Computed values

formula  symmetry  case  method  remark  result  experiment
GaB3N3P  P3m1  on the lattice of AlB3N3P  r2SCAN+D3(BJ)  -  electron effective mass m* 0.42 mₑ  -
cubic Cs2TlFeF6  Fm-3m  -  WC  -  net magnetization 0.50 Bohr magnetons per atom  -
monoclinic AlLuTa2O8  P2  -  PBEsol  -  theoretical energy band gap 3.51 eV  -
hexagonal CeCo3Ag2  P6/mmm  -  PET-OMat-S (machine-learned potential)  -  atomic volume 16.8 Å³ per atom  -
CuCl2  -  two-dimensional structure, under an in-plane biaxial strain of +1%  CHGNet 0.3.0 (machine-learned potential)  -  energy difference ΔE with respect to the unstrained lattice 0.818 meV/atom; mean normal membrane stress (tension positive) 0.286 N/m  -
cubic Ag3Al  Fm-3m  -  LAK  -  heat of formation 0.08 eV/atom  -
tetragonal WNbC2  P4/mmm  -  r²SCAN  -  bulk modulus 351 GPa  -
ZrMoCN  R3m  -  LDA  -  heat of formation -1.09 eV/atom  -
monoclinic PbSi2CGe2  Cm  -  r²SCAN  -  calculated density 5.953 g/cm3; mean NN distance 2.200 angstrom; cell parameter a 13.15 angstrom; lattice parameter b 3.134 angstrom; c 6.036 angstrom; β (conventional cell) 109.5 deg  -
ScAlN2  R-3m  +3% uniaxial strain along [11-20]  GW (G0W0@PBE)  -  theoretical energy band gap 1.91 eV  -
TaTe2  R-3m  -  r2SCAN+rVV10  -  lowest Γ-point phonon frequency excluding acoustic modes (imaginary reported as negative) 112.2 cm^-1  -
orthorhombic Ti3Cu2Al  Pmmn  -  PBE  -  density of states within about 0.4 eV of the Fermi energy 0.636 states/eV per atom  -
tetragonal InAlSb2  P-4m2  +1% axial strain in the [100] direction  PBE0  -  theoretical lowest direct bandgap 1.881 eV  -
klockmannite CuSe  P63/mmc  -  PBE  -  density of states within about 0.4 eV of the Fermi energy 0.332 states/eV per atom  -
trigonal PbCdSSe  P3m1  -0.5% axial strain in the [11-20] direction  r²SCAN  doubtful  electron effective mass m* 0.28 mₑ  -
Pt4S3Se5  P3m1  -  LDA  -  density of states within about 0.4 eV of the Fermi energy 0.225 states/eV per atom  -
tetragonal Cu8Sb3As  P4mm  -  SevenNet-l3i5 (machine-learned potential)  -  atomic volume 16.0 Å³ per atom  -
hexagonal TaPbSe2  P-6m2  -  SevenNet-l3i5 (machine-learned potential)  -  atomic volume 24.8 Å³ per atom  volume 23.96 Å³/atom (diffraction)
tetragonal ZrVSe4  P4/mmm  -  PBEsol  doubtful  density of states within about 0.2 eV of the Fermi energy 0.469 states/eV per atom; spin polarisation in the vicinity of the Fermi level 50.07 %  -
Li2PdBr4  P4/mmm  -  RPBE  -  electron effective mass m* 0.69 mₑ  -
Hf2TiO6  I4/mmm  at 4 GPa  MACE-MPA-0 (machine-learned potential)  -  atomic volume 10.3 Å³ per atom  -
zabuyelite (Li2CO3)  C2/c  -  PBEsol  -  cell parameter a 8.353 angstrom; lattice parameter b 4.990 angstrom; c 6.138 angstrom; calculated density 2.108 g/cm3; mean NN distance 1.492 angstrom; β (conventional cell) 114.5 deg  a = 8.361, b = 4.977, c = 6.196 Å (298 K, neutron powder diffraction, on the paper's own axes), density 2.11 g/cm³ (monoclinic)
orthorhombic ReFe3Ge8  C222  -  SevenNet-0 (machine-learned potential)  doubtful: it relaxed to a cell whose proportions differ from the given one's by over 8%  lowest Γ-point phonon frequency excluding acoustic modes (imaginary reported as negative) -92.02 cm^-1  -
monoclinic TiNi3GeSi3  Pm  (001)-plane biaxial strain: +1.5%  PET-OMat-S (machine-learned potential)  doubtful: it relaxed to a cell whose proportions differ from the given one's by over 8%  energy difference ΔE with respect to the unstrained lattice 2.106 meV/atom; mean in-plane stress (negative in compression) 1.558 GPa  -